Relaxed structures from a DFT study of interstitial Pt in CaF2 (Fm-3m)

They can include metastable forms and reference structures, such as a clean host or a free molecule. Learned potentials proposed many of the starting structures, and made any amorphous part.

A periodic cell (Ca20F40Pt, charge -2), relaxed in r2SCAN with forces of up to 0.12 eV/Å left:
61
Lattice="-2.7192 5.4383 8.1575 8.1575 5.4383 2.7192 -8.1575 5.4383 -2.7192" pbc="T T T"
Ca -8.089 5.433 -2.694
F -6.768 6.822 -1.34
F -4.068 6.868 -1.278
Ca -5.47 5.485 -0.015
Ca -2.624 8.127 0.039
Ca -2.6 2.759 0.187
F -4.115 4.127 1.124
F 1.28 3.973 1.442
F -1.242 4.165 1.369
F -4.055 6.727 1.42
F -6.782 6.771 1.406
F -1.368 6.751 1.404
F 1.273 6.859 1.386
F -1.29 9.493 1.4
F 1.344 9.514 1.412
F -3.956 9.376 1.523
F 3.971 7.145 1.58
F 4.22 4.14 1.692
Ca 2.654 5.398 2.582
Ca -5.374 8.139 2.731
Ca -0.078 2.691 2.822
Ca -2.78 5.281 2.751
Ca -0.031 8.132 2.763
Ca -2.633 10.815 2.77
F 4.24 6.461 3.9
F 1.347 6.693 4.016
F -6.755 9.519 4.04
F -4.116 11.936 4.032
F 1.412 4.047 4.078
F 6.909 6.735 4.133
F -1.367 6.75 4.088
F -1.326 9.455 4.131
F 1.354 9.455 4.092
F -9.465 9.551 4.124
F -1.309 4.123 4.221
F -4.037 6.698 4.184
F -4.067 9.389 4.18
F -1.261 12.096 4.183
Ca 2.968 7.91 5.012
Ca -2.82 13.532 5.278
Ca 0.019 5.429 5.488
Ca -2.707 8.107 5.463
Ca -5.471 10.881 5.458
F 5.248 8.327 5.568
Ca 0.141 10.841 5.66
F -1.379 9.422 6.737
F -6.869 9.642 6.702
F -1.42 12.326 6.736
F -1.366 6.803 6.825
F -4.053 12.191 6.806
F 1.423 12.424 6.806
F 1.238 6.699 6.865
F -4.046 6.876 6.948
F -4.087 9.517 6.857
Pt 2.644 9.126 7.157
F 0.158 10.755 8.123
Ca -2.593 10.874 8.13
Ca -0.05 13.608 8.147
Ca 0.082 8.28 8.226
Ca 2.526 11.249 8.466
F 4.225 9.52 9.598

A periodic cell (Ca20F40Pt, charge -2), relaxed in r2SCAN with forces of up to 0.13 eV/Å left:
61
Lattice="-2.7192 5.4383 8.1575 8.1575 5.4383 2.7192 -8.1575 5.4383 -2.7192" pbc="T T T"
F -6.404 4.584 -1.844
F -6.883 6.999 -1.388
F -3.941 4.161 -1.223
Ca -5.422 5.687 -0.11
Ca -2.723 8.183 -0.06
Ca -2.76 2.663 0.043
F -1.12 3.868 1.092
F 1.144 6.937 1.164
F 1.423 4.185 1.349
F -1.582 6.52 1.285
F -6.865 6.858 1.268
F -4.058 6.904 1.26
F -1.337 9.416 1.343
F 4.059 4.111 1.403
F 4.012 6.8 1.399
F -4.072 9.472 1.357
F -3.538 3.672 1.805
Ca -0.059 2.763 2.708
Ca 8.117 5.462 2.708
Ca -0.416 7.831 2.687
Ca -5.492 8.018 2.743
Ca -2.743 10.818 2.727
Ca 2.668 5.439 2.765
Ca -3.014 5.472 2.858
Pt 1.676 8.961 3.51
F 0.83 6.249 3.677
F -1.403 4.06 3.99
F -9.591 9.437 3.972
F -4.162 9.519 4.027
F -1.327 12.162 4.047
F 6.725 6.682 4.091
F -1.483 9.444 4.079
F -6.849 9.501 4.143
F 1.378 3.93 4.167
F -1.626 6.694 4.217
F 3.958 6.662 4.178
F -4.012 12.169 4.155
F -4.138 6.964 4.258
Ca 0.228 10.75 5.328
Ca -5.461 10.857 5.402
Ca -2.631 13.482 5.443
Ca -0.067 5.352 5.458
Ca -2.75 8.198 5.511
F 2.8 10.83 5.526
Ca 2.888 8.276 5.707
F 1.374 6.754 6.675
F -4.078 9.567 6.699
F -1.31 12.139 6.72
F -6.755 12.33 6.651
F -4.118 6.824 6.841
F -1.372 6.779 6.821
F -1.335 9.498 6.766
F -4.07 12.267 6.796
F 1.243 12.295 6.888
F 1.31 9.449 6.966
F 4.172 9.497 7.154
Ca -0.053 8.178 8.141
Ca -2.712 10.851 8.085
Ca 2.66 10.911 8.124
Ca -0.048 13.624 8.218
F 4.03 9.575 9.612

A periodic cell (Ca20F40Pt, charge -1, atomic moments summing to 0.9 μB), relaxed in r2SCAN with forces of up to 0.24 eV/Å left:
61
Lattice="-2.7192 5.4383 8.1575 8.1575 5.4383 2.7192 -8.1575 5.4383 -2.7192" pbc="T T T"
F -4.224 4.186 -1.352
F -6.86 6.846 -1.352
F -4.262 7.02 -1.208
Ca -2.729 2.761 -0.01
Ca -5.522 5.468 0.03
Ca -2.761 8.259 0.152
F -4.058 4.096 1.338
F -4.136 6.733 1.332
F -1.351 6.8 1.303
F 1.354 6.847 1.325
F -1.293 9.61 1.317
F -4.193 9.656 1.256
F -1.337 4.08 1.41
F 1.321 4.149 1.381
F -6.84 6.82 1.387
F 1.323 9.548 1.352
Ca -0.029 2.726 2.741
Ca -2.722 5.44 2.674
Ca 2.681 5.519 2.694
Ca -5.339 8.129 2.724
Ca -0.025 8.166 2.674
Ca -2.707 10.867 2.675
F -2.899 8.396 2.898
F -1.157 6.569 3.963
F -4.154 12.354 4.048
F -1.387 4.016 4.106
F 1.362 4.057 4.071
F -4.041 6.574 4.136
F 1.386 6.822 4.079
F 6.78 6.836 4.067
F 4.084 6.851 4.056
F -9.571 9.481 4.068
F 1.43 9.541 4.076
F -6.888 9.58 4.106
F -1.387 12.201 4.07
F -1.063 9.425 4.208
Pt -4.028 9.574 4.734
Ca -2.369 7.796 5.34
Ca 0.067 5.351 5.42
Ca 2.717 8.207 5.415
Ca -2.78 13.593 5.426
Ca -0.009 10.913 5.472
Ca -5.76 11.227 5.586
F -3.991 6.898 6.821
F 1.272 6.954 6.774
F -1.464 9.45 6.84
F 4.047 9.502 6.794
F 1.314 9.587 6.816
F -1.391 12.228 6.796
F 1.364 12.291 6.804
F -4.192 12.424 6.828
F -1.223 6.662 6.868
F -4.379 9.837 7.034
Ca -2.718 5.467 8.149
Ca -2.757 10.918 8.136
Ca -0.009 13.641 8.142
Ca -0.068 8.271 8.195
Ca 2.707 10.912 8.183
F 1.327 9.61 9.502
F 4.042 9.608 9.531
F 1.364 12.315 9.51

A periodic cell (Ca20F40Pt, charge +1, atomic moments summing to 1 μB), relaxed in r2SCAN with forces of up to 0.22 eV/Å left:
61
Lattice="-2.7192 5.4383 8.1575 8.1575 5.4383 2.7192 -8.1575 5.4383 -2.7192" pbc="T T T"
F -4.043 4.111 -1.334
F -6.788 6.845 -1.326
Ca -2.713 8.173 -0.069
Ca -0.001 0.071 -0.001
Ca -2.746 2.731 0.048
Ca -5.357 5.593 0.031
F 1.517 9.7 1.241
F -1.435 6.704 1.302
F 1.492 6.669 1.256
F -1.422 9.621 1.305
F -4.084 4.091 1.409
F -1.359 4.07 1.394
F 1.368 4.075 1.39
F 4.101 4.073 1.367
F -6.78 6.837 1.389
F -4.024 6.843 1.397
F 4.106 6.792 1.385
F -4.024 9.506 1.396
Ca -5.407 8.172 2.739
Pt 1.775 8.19 2.74
Ca 0.008 2.733 2.752
Ca 2.794 5.323 2.754
Ca -2.758 5.354 2.765
Ca -0.798 8.156 2.772
Ca -2.754 10.98 2.762
F -1.349 4.071 4.114
F 1.377 4.073 4.11
F -4.075 6.806 4.103
F 4.066 6.814 4.134
F 6.796 6.823 4.113
F -9.503 9.518 4.106
F -6.756 9.531 4.09
F -4.068 9.527 4.105
F -4.064 12.258 4.147
F -1.348 12.263 4.114
F -1.467 6.703 4.221
F 1.451 6.68 4.241
F -1.453 9.625 4.213
F 1.482 9.678 4.253
Ca -0.005 5.398 5.512
Ca -2.79 8.169 5.549
Ca -5.419 10.881 5.466
Ca -0.002 10.941 5.509
Ca -2.686 13.605 5.498
Ca 2.755 8.167 5.607
F -4.101 6.817 6.845
F -1.362 6.817 6.833
F -4.097 9.521 6.845
F -1.362 9.522 6.83
F -4.055 12.239 6.816
F 1.401 12.248 6.808
F -6.771 12.271 6.8
F -1.343 12.253 6.828
F 1.356 6.799 6.856
F 1.354 9.538 6.859
F 4.089 9.515 6.869
Ca 0.1 13.609 8.083
Ca -0.012 8.171 8.169
Ca -2.723 10.833 8.154
Ca 2.732 10.897 8.187
F 4.103 9.543 9.534

A periodic cell (Ca20F40Pt, charge +4), relaxed in r2SCAN with forces of up to 0.15 eV/Å left:
61
Lattice="-2.7192 5.4383 8.1575 8.1575 5.4383 2.7192 -8.1575 5.4383 -2.7192" pbc="T T T"
F -6.882 6.66 -1.565
F -3.937 6.804 -1.283
Ca -3.022 2.671 -0.058
Ca 0.016 2.886 0.013
Ca -5.387 5.467 0.01
Pt -0.021 6.064 0.047
Ca -0.003 10.547 0.028
Ca -2.848 8.313 0.087
F -1.068 4.729 1.067
F -1.092 7.256 1.124
F 3.937 6.808 1.332
F -4.005 4.092 1.362
F 4.111 4.169 1.421
F -6.695 6.789 1.377
F -3.988 6.842 1.39
F 1.377 9.322 1.375
F -1.414 1.961 1.501
F 1.462 3.74 1.493
F 1.267 6.369 1.462
F -4.079 9.559 1.453
F -1.398 9.717 1.531
Ca -2.824 5.456 2.738
Ca -5.444 8.195 2.738
Ca 2.753 5.378 2.847
Ca -2.738 11.021 2.833
Ca 0.034 8.33 2.904
Ca 0.085 2.72 3.07
F -1.386 4.16 3.95
F -1.4 6.836 3.902
F 1.382 6.9 4.044
F -6.795 9.56 4.033
F -4.08 9.59 4.025
F -9.473 9.741 3.956
F -4.195 6.789 4.092
F 4.067 6.787 4.133
F 1.44 9.607 4.12
F 1.358 4.157 4.175
F -4.085 12.335 4.174
F -1.336 9.595 4.252
F -1.315 12.281 4.322
Ca -2.814 8.149 5.128
Ca -2.747 13.777 5.311
Ca 0.029 5.591 5.373
Ca -5.462 10.813 5.361
Ca 2.727 8.188 5.465
Ca 0.109 10.882 5.46
F -1.265 7.46 6.673
F -4.168 9.181 6.709
F 1.391 6.786 6.795
F 1.299 9.532 6.841
F -6.821 9.6 6.787
F 4.009 9.611 6.806
F -4.035 11.81 6.802
F 1.247 12.281 6.811
F -3.954 6.664 7.008
F -1.654 10.233 7.153
F -1.723 12.777 7.184
Ca 0.129 13.758 8.119
Ca 2.669 10.907 8.19
Ca 0.323 8.11 8.264
F 4.06 9.323 9.554

A periodic cell (Ca20F40Pt, charge +3, atomic moments summing to 1 μB), relaxed in r2SCAN with forces of up to 0.16 eV/Å left:
61
Lattice="-2.7192 5.4383 8.1575 8.1575 5.4383 2.7192 -8.1575 5.4383 -2.7192" pbc="T T T"
F -6.701 6.748 -1.409
Ca -2.688 2.707 0.02
Ca -5.335 5.388 -0.026
Ca -2.692 8.148 0.016
Ca -0.01 5.4 0.076
F -4.031 4.032 1.35
F -6.665 6.621 1.328
F -3.968 6.72 1.334
F 1.355 6.775 1.34
F -4.159 9.468 1.34
F -1.316 4.03 1.411
F 1.42 4.082 1.418
F 4.105 4.1 1.371
F -1.336 6.755 1.378
F -1.388 9.485 1.382
F 1.319 9.545 1.428
F -6.934 9.176 1.506
Ca 0.097 2.625 2.452
Ca -2.685 5.407 2.712
Ca 2.785 5.455 2.68
Ca -5.158 7.985 2.689
Ca -0.035 8.121 2.707
Pt -8.128 8.15 2.746
Ca -2.786 10.786 2.668
Ca 8.105 5.471 2.774
F -7.067 9.339 3.959
F 1.434 9.316 4.044
F 1.351 6.624 4.068
F 4.098 6.748 4.059
F -4.032 6.753 4.139
F -1.412 6.863 4.09
F -4.191 9.503 4.089
F -1.391 9.584 4.081
F -9.613 9.694 4.114
F -3.916 12.227 4.099
F -1.296 4.07 4.194
F 6.767 6.747 4.184
F -1.043 12.407 4.256
Ca 2.802 8.076 5.417
Ca 0.179 10.559 5.377
Ca -0.124 5.742 5.528
Ca -2.752 8.218 5.49
Ca -5.322 10.942 5.517
Ca -2.955 13.745 5.497
F -6.71 9.545 6.736
F 1.351 12.221 6.71
F -1.175 12.574 6.702
F 1.446 6.713 6.827
F -4.072 6.824 6.839
F 1.462 9.435 6.812
F 4.081 9.542 6.768
F -1.296 9.685 6.84
F -6.714 12.247 6.806
F -3.946 12.259 6.847
F -1.376 6.994 6.858
F -4.044 9.547 6.851
Ca 0.087 8.178 8.2
Ca 2.739 10.885 8.198
Ca -0.031 13.66 8.469
F 1.376 12.26 9.503
F 4.014 9.571 9.573

A periodic cell (Ca20F40Pt, charge +1, atomic moments summing to 1 μB), relaxed in r2SCAN with forces of up to 0.20 eV/Å left:
61
Lattice="-2.7192 5.4383 8.1575 8.1575 5.4383 2.7192 -8.1575 5.4383 -2.7192" pbc="T T T"
F -6.821 6.819 -1.337
F -4.073 6.821 -1.332
F -3.938 4.215 -1.185
Ca -0.091 5.356 0.014
Ca -2.717 8.162 0
Ca -2.726 2.708 0.068
Ca -5.439 5.524 0.131
F -4.099 4.084 1.405
F -1.383 4.056 1.378
F 1.354 4.072 1.366
F 4.063 4.077 1.366
F -6.811 6.818 1.392
F -4.063 6.817 1.395
F -1.391 6.782 1.352
F -4.072 9.498 1.384
F -1.394 9.522 1.357
F 1.245 6.686 1.451
F 4.152 6.689 1.471
F 1.207 9.647 1.502
Ca -0.005 2.721 2.738
Ca -2.727 5.43 2.729
Ca 8.037 5.52 2.724
Ca -5.387 8.145 2.725
Ca -0.065 8.143 2.73
Ca -2.724 10.869 2.73
Ca 2.716 5.363 2.809
F -9.657 9.625 3.936
F -6.661 9.642 3.962
F -1.355 4.085 4.054
F 1.352 4.059 4.096
F -4.059 6.784 4.102
F -1.385 6.811 4.062
F 1.357 6.814 4.065
F 4.058 6.782 4.113
F 6.767 6.81 4.105
F -4.06 9.521 4.098
F -1.38 9.494 4.07
F 1.355 9.496 4.079
F -4.064 12.249 4.066
F -1.352 12.219 4.062
Ca -0.013 5.518 5.333
Ca 2.705 8.161 5.439
Ca -0.012 10.793 5.36
Ca -2.731 13.583 5.384
Ca -2.732 8.159 5.453
Pt -8.16 9.915 5.455
Ca -5.328 10.962 5.451
F -1.454 12.113 6.695
F 1.462 12.125 6.717
F -4.114 6.819 6.803
F -1.382 6.811 6.791
F 1.367 6.816 6.792
F -4.085 9.497 6.801
F -1.358 9.507 6.811
F 1.349 9.514 6.809
F 4.087 9.495 6.796
F -4.059 12.258 6.814
Ca -0.004 8.142 8.165
Ca 2.794 10.798 8.159
Ca -0.011 12.776 8.16
F 4.074 9.499 9.529

A periodic cell (Ca20F40Pt), relaxed in r2SCAN with forces of up to 0.26 eV/Å left:
61
Lattice="-2.7192 5.4383 8.1575 8.1575 5.4383 2.7192 -8.1575 5.4383 -2.7192" pbc="T T T"
F -6.695 6.95 -1.434
Ca -2.758 2.738 -0.029
Ca -5.36 5.512 -0.041
Ca -2.646 8.16 -0.008
F 1.736 6.53 0.981
F -1.389 4.044 1.327
F -4.136 4.092 1.324
F -6.739 6.774 1.301
F -3.983 6.797 1.323
F -4.09 9.549 1.319
F 1.349 4.107 1.364
Pt 1.332 8.449 1.422
F -1.294 6.722 1.475
F -1.547 9.444 1.485
F 0.746 10.268 2.012
Ca -5.334 8.155 2.607
Ca 0.032 2.699 2.662
Ca -2.727 5.372 2.709
Ca 2.746 5.421 2.703
Ca -2.751 10.937 2.706
Ca -0.452 8.161 3.136
F -6.636 9.587 3.919
F 1.375 4.036 4.033
F -1.324 4.059 4.041
F 1.256 6.726 3.997
F 4.041 6.826 4.045
F 6.775 6.79 4.024
F -1.332 12.265 4.011
F -4.064 6.806 4.059
F -4.085 9.516 4.063
F -9.404 9.561 4.053
F -4.054 12.276 4.071
F -1.555 6.669 4.267
F 1.205 9.38 4.285
F -1.563 9.652 4.268
Ca 0.024 5.425 5.415
Ca 2.693 8.143 5.418
Ca -5.383 10.943 5.402
Ca 0.014 10.896 5.412
Ca -2.653 13.616 5.433
Ca -2.808 8.176 5.538
F 1.544 12.133 6.616
F -6.757 9.586 6.672
F -1.263 12.284 6.668
F -4.062 6.797 6.811
F -1.334 6.837 6.811
F 1.369 6.809 6.764
F -1.348 9.543 6.83
F 1.406 9.529 6.849
F 4.11 9.487 6.777
F -4.106 9.551 6.804
F -6.719 12.278 6.769
F -4.009 12.257 6.804
Ca 0.378 13.549 7.799
Ca -2.695 5.494 8.131
Ca 0.043 8.217 8.14
Ca 2.797 10.836 8.143
Ca -2.723 10.867 8.14
F 1.505 12.26 9.412
F 1.421 9.534 9.533
F 4.157 9.529 9.532

A periodic cell (Ca20F40Pt, charge -1, atomic moments summing to 0.9 μB), relaxed in r2SCAN with forces of up to 0.25 eV/Å left:
61
Lattice="-2.7192 5.4383 8.1575 8.1575 5.4383 2.7192 -8.1575 5.4383 -2.7192" pbc="T T T"
F -4.109 6.769 -1.355
F -6.821 6.748 -1.348
Ca -5.448 5.405 0.012
Ca -2.769 8.12 -0.006
Ca -2.76 2.705 0.055
F 1.312 4.043 1.343
F -1.452 4.187 1.293
F -4.009 6.701 1.347
F 1.397 6.77 1.347
F -1.231 6.953 1.273
F -6.793 6.73 1.367
F 4.099 6.753 1.384
F -4.031 9.438 1.368
F 1.392 9.513 1.355
F -1.354 9.587 1.409
Ca 0.008 2.673 2.698
Ca 2.718 5.349 2.691
Ca -5.434 8.12 2.706
Ca 0.03 8.245 2.663
Ca -2.384 5.805 2.783
Ca -2.75 10.903 2.765
F -1.036 4.215 3.865
F 3.772 9.224 3.87
F 1.221 6.594 3.951
F 1.474 3.969 4.051
F 3.995 6.65 4.088
F 6.768 6.82 4.105
F -4.06 6.989 4.061
F -6.812 9.441 4.05
F -4.11 9.523 4.081
F 1.244 9.473 4.089
F -1.414 9.613 4.114
F -4.162 12.11 4.13
F -1.354 12.305 4.139
F -1.21 7.065 4.175
F -9.462 9.401 4.19
F -2.832 5.175 5.259
Ca 2.389 7.858 5.334
Ca -5.46 10.818 5.448
Ca -0.136 5.373 5.5
Ca -2.742 8.167 5.49
Ca -0.006 10.848 5.471
Ca -2.709 13.573 5.561
Pt 4.193 9.436 6.232
F 1.236 6.655 6.839
F 1.223 9.396 6.788
F -6.794 9.491 6.761
F -4.107 9.496 6.803
F -1.404 9.504 6.829
F -4.099 12.183 6.809
F -1.337 12.18 6.835
F 1.388 12.165 6.823
F -4.126 6.838 6.881
F -1.384 6.812 6.87
Ca -2.731 10.857 8.145
Ca -0.033 8.126 8.186
Ca 2.825 10.879 8.173
Ca 0.053 13.529 8.188
F 1.34 9.485 9.493
F 3.999 9.425 9.666
Ca 5.413 10.852 10.824

A periodic cell (Ca20F40Pt, charge -1, atomic moments summing to 0.8 μB), relaxed in r2SCAN with forces of up to 0.26 eV/Å left:
61
Lattice="-2.7192 5.4383 8.1575 8.1575 5.4383 2.7192 -8.1575 5.4383 -2.7192" pbc="T T T"
F -6.73 6.663 -1.217
F -4.093 6.651 -1.124
Ca -2.752 2.671 -0.055
Ca -2.663 8.121 -0.049
Ca -5.469 5.315 0.065
F -1.362 4.02 1.288
F -1.381 6.763 1.269
F 1.347 6.783 1.329
F -1.323 9.477 1.289
F 1.328 9.463 1.328
F -4.112 3.974 1.351
F 1.365 4.119 1.354
F -6.806 6.737 1.385
F -4.095 6.739 1.394
F -4.06 9.451 1.352
F 4.169 4.188 1.501
Ca -0.009 2.587 2.592
Ca -2.751 5.359 2.62
Ca -2.712 10.797 2.644
Ca 2.749 5.472 2.709
Ca -5.405 8.112 2.699
Ca -0.022 8.079 2.712
F -1.309 6.505 3.812
F -1.454 3.821 3.906
F 1.444 3.893 3.908
F -1.429 9.406 3.949
F -4.005 12.109 3.932
F 6.775 6.732 4.002
F 4.086 6.765 4.04
F -9.555 9.578 3.976
F -6.793 9.613 3.986
F -1.36 12.138 3.993
F 1.419 6.67 4.072
F -4.038 6.784 4.05
F 1.323 9.439 4.08
F -4.152 9.516 4.06
Ca -0.038 5.021 5.114
Ca -2.851 8.244 5.447
Ca -0.051 10.884 5.396
Ca -5.475 10.956 5.442
Ca -2.838 13.523 5.368
Ca 2.652 8.149 5.567
Pt -0.226 7.404 6.122
F -1.611 9.854 6.55
F -4.188 6.74 6.716
F -6.853 9.489 6.749
F 4.081 9.55 6.738
F -1.349 12.383 6.741
F -4.231 9.528 6.782
F 1.248 9.776 6.824
F -4.024 12.178 6.793
F 1.374 12.353 6.778
F -1.98 7.579 7.518
F 2.345 7.767 7.832
Ca -2.697 5.458 8.11
Ca 2.711 10.85 8.11
Ca -2.731 10.857 8.129
Ca -0.023 13.628 8.103
Ca 0.168 8.189 8.53
F 4.12 9.505 9.487
F 1.304 12.248 9.457

A periodic cell (Ca20F40Pt, charge -2), relaxed in r2SCAN:
61
Lattice="-2.7192 5.4383 8.1575 8.1575 5.4383 2.7192 -8.1575 5.4383 -2.7192" pbc="T T T"
F -6.811 6.937 -1.335
Ca -0.018 0.133 0.025
Ca -2.782 2.753 0.001
Ca -5.482 5.548 -0.039
Ca -2.695 8.232 0.005
F -1.226 4.018 1.142
F -4.182 4.168 1.126
F -4.053 6.872 1.195
F 1.345 9.646 1.333
F 1.342 4.216 1.387
F 3.983 6.848 1.41
F -6.795 6.887 1.353
F -1.288 6.863 1.374
F 1.355 6.917 1.376
F -4.038 9.583 1.419
F -1.34 9.563 1.444
F 3.903 4.043 1.552
Ca -2.592 5.288 2.346
Ca -0.016 2.819 2.744
Ca -2.715 10.956 2.742
Ca 2.671 5.513 2.815
Ca -5.412 8.171 2.751
Ca 0.036 8.288 2.767
F -1.099 4.427 3.898
F -9.571 9.627 4.008
F 1.433 4.132 4.122
F 4.081 6.826 4.074
F 1.453 6.911 4.101
F -4.091 9.488 4.101
F -6.829 9.605 4.066
F 1.346 9.643 4.086
F -1.369 9.736 4.124
F -4.074 12.03 4.112
F -1.334 12.426 4.15
Pt -3.901 6.316 4.221
F 6.811 6.824 4.174
F -1.105 7.158 4.264
Ca -0.002 5.573 5.444
Ca -5.468 10.947 5.432
Ca -0.041 11.045 5.427
Ca -2.898 13.763 5.356
Ca -2.677 8.317 5.533
Ca 2.796 8.27 5.554
F 4.997 8.693 5.867
F -6.833 9.558 6.724
F 1.127 9.665 6.74
F 1.322 6.862 6.77
F -4.125 9.675 6.777
F -6.832 12.259 6.751
F -1.448 12.377 6.79
F 1.2 12.361 6.835
F -1.346 6.893 6.898
F -1.387 9.648 6.86
F -4.091 12.317 6.864
F -4.06 7.004 7.01
F 3.028 8.631 7.806
Ca -2.684 10.999 8.125
Ca -0.063 13.717 8.123
Ca 0.022 8.218 8.159
Ca 2.403 10.762 8.336
F 4.036 9.724 9.742

A periodic cell (Ca39F78Pt, charge -2), relaxed in r2SCAN:
118
Lattice="-8.1575 5.4383 8.1575 -8.1575 -8.1575 5.4383 8.1575 5.4383 8.1575" pbc="T T T"
F -2.593 -2.642 2.687
Ca -2.552 -0.224 2.678
F -4.163 -4.117 4.143
F -1.354 1.317 4.066
F 1.359 1.343 4.091
F -4.064 1.359 4.077
F -4.132 -1.267 4.16
F -1.269 -1.361 4.321
Ca -2.765 -2.711 5.399
Ca -2.729 2.67 5.436
Ca 2.729 2.709 5.441
Ca -5.384 -5.434 5.471
Ca 0.043 0.006 5.454
Ca -5.445 0.064 5.459
F -4.069 4.027 6.731
F -6.792 -3.981 6.797
F -4.07 -4.05 6.825
F -6.784 -1.306 6.809
F -4.091 -1.346 6.815
F -1.347 1.343 6.795
F -6.805 1.425 6.814
F -4.107 1.384 6.832
F 1.365 1.362 6.808
F -1.392 4.032 6.821
F 1.329 4.061 6.798
F 4 4.088 6.766
F -6.811 -6.524 6.886
F -1.374 -1.359 6.864
Ca -8.203 -5.408 8.198
Ca -5.444 -2.705 8.162
Ca -8.119 0.017 8.176
Ca -2.748 0.016 8.156
Ca -0.002 2.745 8.158
Ca -5.585 2.906 8.158
Ca -2.823 5.391 8.181
F -5.706 5.246 8.426
Pt -8.386 3.805 9.171
F 4.065 4.149 9.408
F -9.534 -4.118 9.546
F -6.805 -4.085 9.53
F -4.09 -4.078 9.511
F -9.522 -1.467 9.54
F -6.799 -1.382 9.539
F -4.092 -1.366 9.518
F -1.37 -1.324 9.517
F -4.069 1.338 9.537
F -1.369 1.394 9.495
F 1.368 1.401 9.487
F -1.352 4.075 9.537
F 1.371 4.077 9.528
F -9.483 1.063 9.558
F -6.74 1.328 9.609
F -4.038 3.972 9.63
Ca 0.011 0.106 10.794
Ca -5.506 5.452 10.761
Ca -8.185 -2.74 10.905
Ca -2.737 -2.714 10.869
Ca -10.923 0.018 10.904
Ca -5.421 -0.011 10.882
Ca -2.72 2.7 10.907
Ca 2.857 2.755 10.876
Ca 0.009 5.416 10.907
Ca -8.337 2.427 11.241
F 1.52 -1.083 12.008
F -1.354 -1.258 12.143
F -12.18 -1.364 12.228
F -6.796 -1.401 12.249
F -4.062 -1.349 12.24
F -1.349 1.383 12.248
F 1.347 1.462 12.22
F -6.748 4 12.196
F 1.372 4.121 12.245
F -4.103 6.788 12.227
F -1.378 6.796 12.248
F -9.509 -1.465 12.285
F -4.073 1.355 12.251
F -4.076 4.084 12.259
F -1.359 4.085 12.252
F 1.337 6.82 12.257
F -6.767 1.225 12.354
F -9.616 1.097 12.489
Ca 0.244 -2.262 13.39
Ca -5.426 -2.718 13.58
Ca -2.722 0.001 13.61
Ca -5.423 2.706 13.594
Ca 0.026 2.753 13.596
Ca -2.735 5.441 13.6
Ca -0.066 8.184 13.614
Ca -8.154 -0.117 13.697
F 1.248 9.633 14.686
F -1.553 9.457 14.81
F -1.351 -1.289 14.912
F -6.789 4.061 14.917
F -4.076 6.789 14.95
F -9.519 -1.408 15.01
F -6.772 -1.403 14.998
F -4.051 -1.365 14.957
F -12.166 -1.295 15.007
F -9.507 1.348 15.004
F -6.785 1.334 14.957
F -4.066 1.358 14.956
F -1.353 1.39 14.961
F -4.074 4.065 14.96
F -1.35 4.08 14.964
F -1.369 6.744 14.965
Ca -10.865 0.015 16.339
Ca -5.408 -0.025 16.326
Ca -8.162 2.715 16.307
Ca -2.707 2.721 16.321
Ca -5.447 5.421 16.292
Ca -2.666 8.089 16.434
F -9.52 1.392 17.645
F -6.774 1.364 17.584
F -6.818 4.094 17.605
F -4.162 6.707 17.631
F -4.058 1.354 17.657
F -4.079 4.061 17.655
Ca -5.406 2.727 19.012
